Formula & Space group & experimental value & Functional & Remark & Result \\
\hline
chalcopyrite AgInSe2 & I-42d & formation enthalpy -241.8 kJ/mol, or -0.6265 eV/atom & GGA-PBE & doubtful: it includes the strain energy of another functional's geometry & formation energy -0.41 eV per atom \\
Li2SrGeS4 & #121 & volume 20.73 Å³/atom (293 K, diffraction) & LDA & - & volume 19.7 Å³ per atom \\